First-principles data

Formula; Symmetry; Case; Method; Remark; Result; experimental value
rhombohedral KScTe2; R-3m; -; AM05; -; "stiffness matrix element C13 18.16 GPa; stiffness matrix element C33 53.20 GPa; stiffness matrix element C44 19.38 GPa; Poisson's ratio (Voigt–Reuss–Hill average) 0.246; aggregate compressional wave velocity VP 3.549 km/s; transverse wave speed cT in a polycrystalline solid 2.060 km/s"; -
NdAgSeTe; R-3m; -; MACE-MPA-0+D3(BJ) (machine-learned potential); -; formation energy from the elements -1.09 eV per atom; -
hexagonal MnCoSn2; P6/mmm; 120° spin structure; LDA; -; largest local magnetic moment (spin contribution) 1.833 μB; -
delafossite ScCuO2; R-3m; +4.5% biaxial (0001) strain at constant perpendicular cell length; PBEsol+U; -; "E(ε) − E(0) 40.74 meV/atom; mean in-plane stress σ∥ (positive = tensile) 10.85 GPa"; -
tetragonal SmIrAl6; P4/mmm; -; PBEsol; not the ground state; calculated electronic band gap 0.00 eV; -
low quartz (silicon dioxide); -; -; PBEsol; without LO-TO splitting; ω_max(Γ) 1134 cm⁻¹; highest zone-centre phonon 1157 cm⁻¹ (1.5 K, infrared reflectivity fit)
monoclinic Pb5HgS6; C2/m; (001) plane strained biaxially by -0.8%; r²SCAN; -; electron effective mass 0.22 m₀; -
tetragonal Nb3W2; I4/mmm; -; HSE06; -; electronic density of states near the Fermi level (within about 0.2 eV) 0.739 states/eV per atom; -